{"formula": "Y₄Au₄Si₃Ge", "sg": "Cm", "xc": "DFT (PBEsol)", "GH [GPa]": 48.36, "Young's modulus (Voigt–Reuss–Hill average) [GPa]": 125.2, "maximum phonon frequency at Γ (simulation cell) [1/cm]": 326.4, "mixing energy relative to YAuSi and YAuGe in the P63mc structure [meV/atom]": 2.076, "VRH Poisson's ratio": 0.295, "polycrystalline P-wave velocity [km/s]": 4.284}
{"formula": "Al₅As₃PSb", "sg": "Cm", "xc": "MACE-MPA-0 (machine-learned potential)", "GH [GPa]": 35.06, "Young's modulus (Voigt–Reuss–Hill average) [GPa]": 91.46, "maximum phonon frequency at Γ (simulation cell) [1/cm]": 398.9, "mixing energy relative to Al₅As₄Sb and Al₅P₄Sb in the Imm2 structure [meV/atom]": 1.878, "VRH Poisson's ratio": 0.304, "theoretical Vickers hardness (Hv, empirical model) [GPa]": 5.295}
{"formula": "CaTa2O6", "sg": "C2/m", "xc": "DFT (PBEsol)", "GH [GPa]": 53.81, "Young's modulus (Voigt–Reuss–Hill average) [GPa]": 137.7, "VRH Poisson's ratio": 0.280, "polycrystalline P-wave velocity [km/s]": 5.113, "polycrystalline transverse sound velocity [km/s]": 2.829}
{"formula": "BaP3", "sg": "C2/m", "xc": "HSE06 hybrid DFT", "GH [GPa]": 25.46, "Young's modulus (Voigt–Reuss–Hill average) [GPa]": 64.24, "VRH Poisson's ratio": 0.262, "polycrystalline P-wave velocity [km/s]": 4.513, "polycrystalline transverse sound velocity [km/s]": 2.564, "ΘD (elastic) [K]": 291.5}
{"formula": "Cu₄ZnCdAl₂Te₈", "sg": "Amm2", "xc": "PET-OMat-S (machine-learned potential)", "GH [GPa]": 14.74, "Young's modulus (Voigt–Reuss–Hill average) [GPa]": 40.10, "maximum phonon frequency at Γ (simulation cell) [1/cm]": 311.0, "mixing energy relative to Cu₂ZnAlTe₄ and Cu₂CdAlTe₄ in the I4̄2m structure [meV/atom]": 2.288, "VRH Poisson's ratio": 0.360, "polycrystalline P-wave velocity [km/s]": 3.503}
{"formula": "Mg₂GaGe", "sg": "P2₁/m", "xc": "PET-MAD-S 1.6 (machine-learned potential)", "GH [GPa]": 30.13, "Young's modulus (Voigt–Reuss–Hill average) [GPa]": 76.57, "VRH Poisson's ratio": 0.271, "polycrystalline P-wave velocity [km/s]": 4.868, "polycrystalline transverse sound velocity [km/s]": 2.730, "ΘD (elastic) [K]": 335.4}
{"formula": "double perovskite Sr₂InReO₆", "xc": "MACE-MPA-0 (machine-learned potential)", "GH [GPa]": 54.09, "Young's modulus (Voigt–Reuss–Hill average) [GPa]": 142.5, "VRH Poisson's ratio": 0.317, "polycrystalline P-wave velocity [km/s]": 5.396, "polycrystalline transverse sound velocity [km/s]": 2.791, "ΘD (elastic) [K]": 388.9}
{"formula": "NaAgC2", "sg": "P4/mmm", "xc": "DFT (PBEsol)", "GH [GPa]": 20.79, "Young's modulus (Voigt–Reuss–Hill average) [GPa]": 53.57, "elastic stiffness c11 [GPa]": 40.29, "elastic stiffness c12 [GPa]": 13.62, "elastic stiffness c13 [GPa]": 3.93, "elastic stiffness c33 [GPa]": 403.4}
{"formula": "Cd₄S₃Te", "sg": "Cm", "xc": "Stillinger-Weber (force field)", "GH [GPa]": 33.55, "Young's modulus (Voigt–Reuss–Hill average) [GPa]": 83.89, "VRH Poisson's ratio": 0.250, "polycrystalline P-wave velocity [km/s]": 4.405, "polycrystalline transverse sound velocity [km/s]": 2.542, "ΘD (elastic) [K]": 280.4}
{"formula": "germanium telluride (GeTe)", "sg": "P2₁", "xc": "rVV10", "GH [GPa]": 14.07, "Young's modulus (Voigt–Reuss–Hill average) [GPa]": 36.21, "VRH Poisson's ratio": 0.286, "measured": "GeTe (R3m): shear modulus = 23.4 GPa (ultrasonic pulse-echo time of flight), Poisson's ratio = 0.27 (resonant ultrasound spectroscopy at room temperature); GeTe (rhombohedral, R3m): Young's modulus = 58.5 GPa (ceramic, 300 K, derived from ultrasonic sound velocities)"}
{"formula": "Cs3Bi3S3TeSe2", "sg": "Cm", "xc": "DFT (PBEsol)", "GH [GPa]": 19.08, "Young's modulus (Voigt–Reuss–Hill average) [GPa]": 48.52, "maximum phonon frequency at Γ (simulation cell) [1/cm]": 215.9, "mixing energy relative to CsBiSTe and CsBiSSe in the R3m structure [meV/atom]": 6.640, "VRH Poisson's ratio": 0.272, "polycrystalline P-wave velocity [km/s]": 3.178}
{"formula": "La₆CuAuAl₆Si₄", "sg": "P6̄2m", "xc": "PET-OMat-S (machine-learned potential)", "GH [GPa]": 37.07, "Young's modulus (Voigt–Reuss–Hill average) [GPa]": 94.93, "elastic stiffness c11 [GPa]": 99.19, "elastic stiffness c12 [GPa]": 51.44, "elastic stiffness c13 [GPa]": 54.76, "elastic stiffness c33 [GPa]": 135.3}
{"formula": "TaNb₂O₆", "sg": "P4₂/mnm", "xc": "SevenNet-0 (machine-learned potential)", "GH [GPa]": 68.03, "Young's modulus (Voigt–Reuss–Hill average) [GPa]": 183.8, "elastic stiffness c11 [GPa]": 271.5, "elastic stiffness c12 [GPa]": 226.9, "elastic stiffness c13 [GPa]": 141.2, "elastic stiffness c33 [GPa]": 294.5}
{"formula": "SrCuZn₂Ga", "sg": "Imm2", "xc": "PET-MAD-S 1.6 (machine-learned potential)", "GH [GPa]": 27.71, "Young's modulus (Voigt–Reuss–Hill average) [GPa]": 72.09, "VRH Poisson's ratio": 0.301, "polycrystalline P-wave velocity [km/s]": 4.011, "polycrystalline transverse sound velocity [km/s]": 2.141, "ΘD (elastic) [K]": 265.4}
{"formula": "Mn₃Cr₂Fe₃Co₃Si₅", "sg": "R3m", "xc": "MACE-MPA-0 (machine-learned potential)", "GH [GPa]": 103.8, "Young's modulus (Voigt–Reuss–Hill average) [GPa]": 260.6, "elastic stiffness c11 [GPa]": 340.9, "elastic stiffness c12 [GPa]": 102.2, "elastic stiffness c13 [GPa]": 80.91, "elastic stiffness c33 [GPa]": 387.2}
{"formula": "Co₄Fe₄PdPt₃Ni₄", "sg": "C2/m", "xc": "EAM (force field)", "GH [GPa]": 55.04, "Young's modulus (Voigt–Reuss–Hill average) [GPa]": 149.9, "maximum phonon frequency at Γ (simulation cell) [1/cm]": 283.5, "mixing energy relative to CoFePdNi and CoFePtNi in the P2/m structure [meV/atom]": 6.853, "VRH Poisson's ratio": 0.362, "polycrystalline P-wave velocity [km/s]": 4.580}
{"formula": "Sc₇Sn₂Te₂", "sg": "Imm2", "xc": "PET-OMat-S (machine-learned potential)", "GH [GPa]": 29.85, "Young's modulus (Voigt–Reuss–Hill average) [GPa]": 78.03, "maximum phonon frequency at Γ (simulation cell) [1/cm]": 256.4, "VRH Poisson's ratio": 0.307, "polycrystalline P-wave velocity [km/s]": 4.628, "polycrystalline transverse sound velocity [km/s]": 2.442}
{"formula": "GaAlBP3", "sg": "P1", "xc": "DFT (PBEsol)", "GH [GPa]": 66.24, "Young's modulus (Voigt–Reuss–Hill average) [GPa]": 163.9, "VRH Poisson's ratio": 0.237, "polycrystalline P-wave velocity [km/s]": 7.681, "polycrystalline transverse sound velocity [km/s]": 4.509, "ΘD (elastic) [K]": 578.5}
{"formula": "Zr2SiGeO8", "sg": "I-4m2", "xc": "DFT (PBEsol)", "GH [GPa]": 91.47, "Young's modulus (Voigt–Reuss–Hill average) [GPa]": 240.2, "mixing energy relative to ZrSiO₄ and ZrGeO₄ in the I41/amd structure [meV/atom]": 6.626, "VRH Poisson's ratio": 0.313, "polycrystalline P-wave velocity [km/s]": 8.193, "polycrystalline transverse sound velocity [km/s]": 4.274}
{"formula": "B₅N₄As", "sg": "Imm2", "xc": "SevenNet-0 (machine-learned potential)", "GH [GPa]": 136.7, "Young's modulus (Voigt–Reuss–Hill average) [GPa]": 350.9, "VRH Poisson's ratio": 0.284, "theoretical Vickers hardness (Hv, empirical model) [GPa]": 20.64}
{"formula": "Rb₃NbS₂Te₂", "sg": "Fmm2", "xc": "HISS", "GH [GPa]": 5.73, "Young's modulus (Voigt–Reuss–Hill average) [GPa]": 14.97, "maximum phonon frequency at Γ (simulation cell) [1/cm]": 462.6, "VRH Poisson's ratio": 0.306, "polycrystalline P-wave velocity [km/s]": 2.408, "polycrystalline transverse sound velocity [km/s]": 1.273}
{"formula": "K₂Na₂CuPdS₄", "sg": "Cm", "xc": "PET-OMAD-S (machine-learned potential)", "GH [GPa]": 17.59, "Young's modulus (Voigt–Reuss–Hill average) [GPa]": 45.35, "maximum phonon frequency at Γ (simulation cell) [1/cm]": 328.4, "mixing energy relative to KNaPdS₂ and KNaCuS₂ in the Cmc21 structure [meV/atom]": 1.521, "VRH Poisson's ratio": 0.289, "polycrystalline P-wave velocity [km/s]": 4.290}
{"formula": "ScAgHfS4", "sg": "Imma", "xc": "PET-OMat-S (machine-learned potential)", "GH [GPa]": 24.49, "Young's modulus (Voigt–Reuss–Hill average) [GPa]": 65.78, "maximum phonon frequency at Γ (simulation cell) [1/cm]": 353.7, "VRH Poisson's ratio": 0.343, "polycrystalline P-wave velocity [km/s]": 4.561, "polycrystalline transverse sound velocity [km/s]": 2.228}
{"formula": "Zn₃S₂Te", "sg": "P3m1", "xc": "DFT (PBEsol)", "GH [GPa]": 29.69, "Young's modulus (Voigt–Reuss–Hill average) [GPa]": 77.33, "elastic stiffness c11 [GPa]": 111.3, "elastic stiffness c12 [GPa]": 43.03}
{"formula": "SnGeSSe₃", "sg": "Cm", "xc": "rVV10", "GH [GPa]": 15.26, "Young's modulus (Voigt–Reuss–Hill average) [GPa]": 40.08, "VRH Poisson's ratio": 0.314}
{"formula": "HfZr₃CN₃", "sg": "P4mm", "xc": "PET-OMat-S (machine-learned potential)", "GH [GPa]": 146.7, "Young's modulus (Voigt–Reuss–Hill average) [GPa]": 364.0, "elastic stiffness c11 [GPa]": 424.1, "elastic stiffness c12 [GPa]": 173.2, "elastic stiffness c13 [GPa]": 107.0, "elastic stiffness c33 [GPa]": 480.4}
{"formula": "Mg₂Zn₄SSe₅", "sg": "P3m1", "xc": "SevenNet-l3i5 (machine-learned potential)", "GH [GPa]": 18.09, "Young's modulus (Voigt–Reuss–Hill average) [GPa]": 48.70, "elastic stiffness c11 [GPa]": 77.06, "elastic stiffness c12 [GPa]": 41.64, "elastic stiffness c13 [GPa]": 34.66, "elastic stiffness c33 [GPa]": 99.43}
{"formula": "Y₈P₄TeSe₃", "sg": "Imm2", "xc": "PET-MAD-S 1.6 (machine-learned potential)", "GH [GPa]": 44.14, "Young's modulus (Voigt–Reuss–Hill average) [GPa]": 108.7, "maximum phonon frequency at Γ (simulation cell) [1/cm]": 305.3, "mixing energy relative to Y₂PTe and Y₂PSe in the P63/mmc structure [meV/atom]": 6.860, "VRH Poisson's ratio": 0.231, "polycrystalline P-wave velocity [km/s]": 4.980}
{"formula": "CdHg₄Te₅", "sg": "Imm2", "xc": "SevenNet-l3i5+D3(BJ) (machine-learned potential)", "GH [GPa]": 10.73, "Young's modulus (Voigt–Reuss–Hill average) [GPa]": 29.40, "VRH Poisson's ratio": 0.369, "polycrystalline P-wave velocity [km/s]": 2.656, "polycrystalline transverse sound velocity [km/s]": 1.208, "ΘD (elastic) [K]": 123.9, "measured": "Hg0.8Cd0.2Te (alloy, F-43m): Young's modulus = 48.1 GPa (single crystal, (111) face, Bridgman-grown)"}
{"formula": "Zr₅NO₂", "sg": "C2/c", "xc": "MACE-MPA-0 (machine-learned potential)", "GH [GPa]": 86.73, "Young's modulus (Voigt–Reuss–Hill average) [GPa]": 224.5, "VRH Poisson's ratio": 0.294, "polycrystalline P-wave velocity [km/s]": 6.593, "polycrystalline transverse sound velocity [km/s]": 3.561, "ΘD (elastic) [K]": 477.3}
{"formula": "BaGa₂Te₄", "sg": "Cccm", "xc": "MACE-MPA-0 (machine-learned potential)", "GH [GPa]": 12.85, "Young's modulus (Voigt–Reuss–Hill average) [GPa]": 31.52, "maximum phonon frequency at Γ (simulation cell) [1/cm]": 213.4, "VRH Poisson's ratio": 0.227, "polycrystalline P-wave velocity [km/s]": 2.682, "polycrystalline transverse sound velocity [km/s]": 1.595}
{"formula": "Ba₃Ca₃As₄P₂", "sg": "R32", "xc": "MACE-MPA-0 (machine-learned potential)", "GH [GPa]": 20.93, "Young's modulus (Voigt–Reuss–Hill average) [GPa]": 52.93, "maximum phonon frequency at Γ (simulation cell) [1/cm]": 204.7, "mixing energy relative to BaCaAs₂ and BaCaP₂ in the P6̄m2 structure [meV/atom]": 13.13, "VRH Poisson's ratio": 0.264, "polycrystalline P-wave velocity [km/s]": 4.023}